Simulation summary

Crystal & Space group & Case & Theory & Remark & Result & measured \\
\hline
Ba3In2O5F2 & I4/mmm, #139 & - & LAK & - & mean atomic volume 17.1 Å³ per atom & - \\
ScN & P6_3/mmc, #194 & P = 10 GPa & PBEsol & - & lowest optical phonon frequency at Γ (imaginary shown as negative) 281.5 1/cm & - \\
ZnCdHgSe3 & P3m1 & - & PET-OMat-S (machine-learned potential) & - & bulk modulus 46 GPa & - \\
Cu2CdSiSe4 & I-4, #82 & +1.2% (001) biaxial strain & PBEsol & - & lattice strain Δd/d0 of the (001) planes -1.595 % & - \\
Cu2Ag5In3 & Pm & -1.5% biaxial strain in the (001) plane & PBE & - & D(E) averaged from about 0.2 eV below to about 0.2 eV above EF 0.337 states/eV per atom; ΔE vs. the undeformed cell 2.187 meV per atom; mean in-plane normal stress in the tension-positive convention -1.305 GPa & - \\
Os2B3C & Pmn2_1, #31 & - & PBE & - & density 12.88 g cm⁻³; mean NN distance 1.876 Å; unit-cell parameter a 2.846 Å; cell length c 4.618 Å; d_avg (Os site to first-shell neighbours) 2.218 Å & - \\
H4InNF4 & I4/mcm & on the lattice of H4GaNF4 & PBE0 & - & calculated minimum direct band gap 6.984 eV & - \\
AlBN2 & P-6m2, #187 & P = 2 GPa & GW (G0W0@PBEsol) & - & calculated minimum direct band gap 3.641 eV & - \\
NbTa2C3 & P-3m1, #164 & - & rev-vdW-DF2 & doubtful: it includes the strain energy of another functional's geometry & ΔHf -0.68 eV/atom & - \\
RhAl2 & P4/mmm & - & LDA & - & mean atomic volume 16.2 Å³ per atom & - \\
In4N2PSb & Cm, #8 & +2% (001) biaxial strain & r²SCAN & - & largest Sb–ligand distance in the first coordination shell 2.849 Å; lattice strain Δd/d0 of the (001) planes -2.433 % & - \\
HfSnI8 & P2, #3 & - & PBE+D3(BJ) & - & calculated minimum direct band gap 0.582 eV & - \\
ordered Cd0.75Zn0.25S & Pm, #6 & +1% (001) biaxial strain & PBE & - & hole effective mass (harmonic mean over directions) 0.333 m₀ & - \\
BaSrTi2O6 & Fm-3m, #225 & - & B3LYP & - & calculated minimum direct band gap 3.640 eV & BaSrTi2O6 (alloy, Pm-3m): smallest direct gap = 3.96 eV (film, optical transmittance) \\
Hf2ZrSnO8 & Cmmm, #65 & P = 3 GPa & PBE & - & calculated minimum direct band gap 2.784 eV & - \\
Co2Te2O9 & Fdd2, #43 & - & PBE+U & - & unit-cell parameter a 6.198 Å; length of lattice vector b 24.91 Å; cell length c 7.922 Å & - \\